At the SG4 level, TaPt (space group Pmma) shows a mean Fermi velocity of 3.920 10⁵ m/s.
According to r²SCAN, Sr$_{3}$BeN$_{2}$O (space group P4/mmm) (remark: without LO-TO splitting) has a highest zone-center phonon of 1224 cm⁻¹.
According to LDA, SnCGeSi$_{5}$ (space group Pmm2) (+4.5% shear strain between [001] and [010]) has a density of states within about 0.2 eV of the Fermi level of 0.080 states/eV per atom.
At the LDA+SOC level, La$_{4}$CuIn$_{3}$ (space group Pmm2) shows a calculated band gap of 0.00 eV.
At the r²SCAN level, Cs$_{2}$NaAuO (space group P4/mmm) shows a volume of 32.2 Å³ per atom.
At the PBEsol level, HfAuNiCu (space group Pmmm) shows a density of states within about 0.2 eV of the Fermi level of 1.023 states/eV per atom and a mean Fermi velocity of 2.685 10⁵ m/s.
At the HSE06 level, InAl4NAs4 (space group R3m) (on the lattice of InGa4NAs4) shows a calculated band gap of 0.47 eV.
According to PBEsol, Mg$_{6}$IrPd$_{2}$ (space group P-3m1) (remark: without LO-TO splitting) has a highest zone-center phonon of 321 cm⁻¹.
At the PBEsol+DMFT level, MnCo3B2 (space group Fmm2) shows a calculated band gap of 0.00 eV.
According to r²SCAN, YSc$_{2}$GaN$_{4}$ (space group Pm) (on the lattice of YIn2GaN4) has a lowest optical phonon at the zone centre (negative if imaginary) of 115.1 cm⁻¹.
According to SevenNet-l3i5+D3(BJ) (machine-learned potential), stannite-type Cu$_{2}$HgSnSe$_{4}$ (+1.5% uniaxial strain along [110]) (remark: without LO-TO splitting) has a highest zone-center phonon of 222 cm⁻¹.
At the r²SCAN level, Li$_{2}$GeSe$_{2}$Te (space group Imm2) shows a volume of 25.8 Å³ per atom.
At the optB88-vdW level, Cu2In2Te3S (space group C2) (remark: doubtful: it includes the strain energy of another functional's geometry) shows a formation energy of -0.26 eV per atom.
At the GAM level, YPt3Ge (space group P4mm) shows a density of states within about 0.2 eV of the Fermi level of 0.359 states/eV per atom.
At the PET-MAD-S 1.6+D3(BJ) (machine-learned potential) level, HfZrSnS6 (space group Cm) shows a lowest optical phonon at the zone centre (negative if imaginary) of 47.98 cm⁻¹.
At the HSE06 level, TaRhCoZn (space group I-4m2) shows a calculated band gap of 0.00 eV.
At the HSE06 level, ScAuCo$_{4}$ (space group F-43m) shows a calculated band gap of 0.00 eV.
At the r²SCAN level, BeZn$_{2}$Se$_{3}$ (space group P3m1) (remark: without LO-TO splitting) shows a highest zone-center phonon of 519 cm⁻¹. Experiment gives BeZn2Se3 (alloy, F-43m) a highest zone-centre phonon of 466 cm⁻¹ (Raman backscattering).
At the HSE06 level, Ba$_{3}$AlO$_{5}$ (space group I4/mcm) shows a calculated band gap of 0.00 eV.
According to HSE06, costibite CoSbS (remark: doubtful) has a calculated smallest direct gap of 1.130 eV. In experiments on CoSbS (Pbca), the optical gap is 0.62 eV (roughly, below 200 K, by extrapolating the optical absorption edge, on a single crystal).
According to PBEsol, NaHClF (space group Pmn21) has an energy of mixing from NaHF2 and NaHCl2 in the Pnnm structure of 10.06 meV/atom.
At the LDA level, CaSr$_{2}$Sb$_{2}$ (space group P-3m1) shows a formation energy of -1.03 eV per atom.
At the WC level, L10 TiAl shows a lowest optical phonon at the zone centre (negative if imaginary) of 268.9 cm⁻¹.
At the optB86b-vdW+U level, 15R-ZnS (space group R3m) (-3% uniaxial strain along [1-100]) shows a calculated band gap of 2.37 eV. When unstrained ZnS (phase not stated) is measured, the band gap is 3.66 eV (direct, bulk).
According to PBEsol, In$_{2}$GaSbAs$_{2}$ (space group I-4m2) has a lowest optical phonon at the zone centre (negative if imaginary) of 38.55 cm⁻¹, a mean lattice thermal conductivity at 300 K of 7.841 W/(m K), a lattice thermal conductivity across the c axis at 300 K of 8.787 W/(m K), a lattice thermal conductivity along the c axis at 300 K of 5.950 W/(m K) and a mean lattice thermal conductivity at 300 K with a single isotope of each element of 7.871 W/(m K).
According to LDA, LiLaCoCu (space group C2) has a density of states within about 0.4 eV of the Fermi level of 0.593 states/eV per atom.
According to PBEsol, MgYGaGe$_{2}$ (space group P3m1) has a lowest optical phonon at the zone centre (negative if imaginary) of 95.29 cm⁻¹, a resistivity from phonons at 300 K (in the basal plane) of 39.36 μΩ cm, a resistivity from phonons at 300 K (along c) of 48.91 μΩ cm, an electron-phonon coupling constant λ of 0.219 and an electrons' mean free path at 300 K of 12.83 nm.
At the LDA level, Y$_{2}$BiSbS$_{6}$ (space group Pm) (remark: doubtful: it includes the strain energy of another functional's geometry) shows a formation energy of -1.29 eV per atom.
According to HSE06, LaRu$_{2}$Si$_{2}$B (space group P4/mmm) has a bulk modulus of 180 GPa.
At the HSE06+D3 level, Hf$_{2}$TiS$_{6}$ (space group P-3m1) (+2% biaxial strain in the (0001) plane) shows a calculated smallest direct gap of 1.396 eV, an energy relative to the unstrained cell of 8.507 meV/atom and a mean in-plane stress, positive in tension of 3.204 GPa.
At the r²SCAN level, BaSrCa$_{2}$O$_{4}$ (space group P4/mmm) shows a formation energy of -2.89 eV per atom.
At the SOGGA level, Sn4PbSe5 (space group I4/m) shows a volume of 26.3 Å³ per atom.